Task: estimate the SevenNet-l3i5 (machine-learned potential) result for Ag8 Ca3 Sr1 (Cm).
Answer: volume 24.6 A^3/atom

Task: estimate the SevenNet-l3i5+D3(BJ) (machine-learned potential) result for Br3 Hg2 I1 (Cm).
Answer: polycrystalline shear modulus in the Voigt-Reuss-Hill approximation 4.87 GPa, Hill-averaged Young's modulus 12.37 GPa and Hill-averaged Poisson ratio 0.271

Task: estimate the PBEsol result for B2 RuAl (Pm-3m) ((110) biaxial strain, ε = +0.5%).
Answer: volume 13.3 A^3/atom
As measured, unstrained RuAl (Pm-3m) has a volume of 13.39 Å³/atom (diffraction).

Task: estimate the PET-OMAD-S (machine-learned potential) result for Hg1 Li1 Rb1 Te2 (I-4m2).
Answer: ΔH$_{f}$ -0.75 eV/atom